First-principles data

DFT (PBE) predicts that Hf2Ni2GeSi3 [Pm] (+2% uniaxial strain along [100]) has a DOS near EF (about ±0.2 eV) of 0.532 states/eV per atom, an energy difference ΔE with respect to the unstrained lattice of 2.511 meV/atom and a uniaxial stress (+ tensile, − compressive) of 2.120 GPa.

DFT (PBEsol) gives α′-Ag3In [Pm-3m] (remark: without LO-TO splitting) a highest phonon wavenumber at q = 0 (without LO–TO splitting) of 157 cm⁻¹.

DFT (LDA) predicts that half-Heusler ScNiSb [F-43m] (remark: without LO-TO splitting) has a highest phonon wavenumber at q = 0 (without LO–TO splitting) of 254 cm⁻¹.

PET-MAD-S 1.6 (machine-learned potential) gives A15 Nb3Sb a volume of 19 Å^3/atom. As measured, Nb3Sb (Pm-3n) has a volume of 18.24 Å³/atom (diffraction).

DFT (PBE) gives Ag2InSn [#65] (+1% biaxial strain in the (010) plane) a mean magnitude of the group velocity on the Fermi surface of 10.75 10⁵ m/s, an energy difference ΔE with respect to the unstrained lattice of 0.335 meV/atom and an average of the two in-plane principal stresses (tension taken as positive) of 0.878 GPa.

PET-OMat-S (machine-learned potential) predicts that ZrSiC2 [#160] (+4.5% biaxial strain in the (0001) plane) (remark: without LO-TO splitting) has a highest phonon wavenumber at q = 0 (without LO–TO splitting) of 718 cm⁻¹.

DFT (r2SCAN) predicts that InS [#58] (+1.5% shear strain between [100] and [001]) has a mean nearest-neighbor separation of 2.525 Å, a smallest first-neighbour distance of indium of 2.525 Å and a longest In bond length in the first coordination shell of 2.800 Å.

DFT (r2SCAN) gives SmMn2AlAs [I4mm] a calculated energy band gap of 0.0 eV.

DFT (r2SCAN) predicts that ZrN [#194] has a DOS near EF (about ±0.2 eV) of 0.307 states/eV per atom and a mean magnitude of the group velocity on the Fermi surface of 6.252 10⁵ m/s.

DFT (r2SCAN) gives AgCrMn3O8 [#12] a net magnetic moment μ of 0.0 μB per atom.

DFT (LDA) gives HfMo [#187] (on the lattice of HfV) a calculated energy band gap of 0.0 eV.

PET-OMat-S (machine-learned potential) gives Ag2GaFeTe4 [#82] a modulus of rigidity (Hill average) of 11.62 GPa, an E_Hill of 31.67 GPa, an elastic stiffness c11 of 49.01 GPa, an elastic stiffness c12 of 35.06 GPa, an elastic stiffness c13 of 32.87 GPa and an elastic stiffness c33 of 46.54 GPa.